First-principles data

BaTa2O6 (Pbam) | GGA-PBE | volume: 14.2 Å³ per atom
Na2AuSb (Cmcm, no. 63) | r²SCAN | volume: 25.7 Å³ per atom [measured: volume = 25.62 Å³/atom (diffraction)]
CsKO (R-3m, no. 166) | rev-vdW-DF2 | volume: 28.0 Å³ per atom
Co2SeI2 (I-4m2, no. 119) | r²SCAN+rVV10 | volume: 28.7 Å³ per atom
RbNaNiAs2 (Cmcm, no. 63) | r²SCAN | volume: 24.1 Å³ per atom
LaCoBeSi2 (I-4m2) | r²SCAN | volume: 16.1 Å³ per atom
CaAuSi (P-6m2) | r²SCAN | volume: 21.3 Å³ per atom
La5Ni2Sn (I4/mcm, no. 140) | GGA-PBEsol | volume: 26.8 Å³ per atom
B2 iron monoaluminide | GGA-PBE | volume: 11.9 Å³ per atom [measured: volume = 12.32 Å³/atom (diffraction)]
CsZnScS3 (Cmcm, no. 63) | r²SCAN+rVV10 | volume: 24.6 Å³ per atom
GdAgSi (P-6m2, no. 187) | r²SCAN | volume: 20.9 Å³ per atom
Cu2CdO3 (Pmmn) | r²SCAN | volume: 11.8 Å³ per atom
Co4Fe5Ge3O16 (Cm, no. 8) | r²SCAN | volume: 10.4 Å³ per atom
K2NiF5 (Cmmm, no. 65) | r²SCAN+U | volume: 15.2 Å³ per atom
Cs2KCr3F12 (R-3m, no. 166) | r²SCAN | volume: 16.3 Å³ per atom
Pb2CuNbO5 (Cmm2, no. 35) | r²SCAN | volume: 15.7 Å³ per atom
Nb2CS2 (P-3m1) | GGA-PBE | volume: 17.8 Å³ per atom [measured: volume = 15.82 Å³/atom (diffraction)]
MoBAs2O9 (P4cc) | r²SCAN+U | volume: 12.3 Å³ per atom
MoClF2 (Imma, no. 74) | r²SCAN | volume: 16.5 Å³ per atom
NbRhPt (Pnma, no. 62), spin-paired calculation | r²SCAN | volume: 15.5 Å³ per atom
FeRu2Be3 (P63/mmc, no. 194) | r²SCAN | volume: 10.2 Å³ per atom
CsFeF4 (P4/mmm, no. 123) | r²SCAN | volume: 16.8 Å³ per atom
MoRhB (Pnma, no. 62) | r²SCAN | volume: 11.6 Å³ per atom
CsNaSn2 (C2/c, no. 15) | GGA-PBE | volume: 43.9 Å³ per atom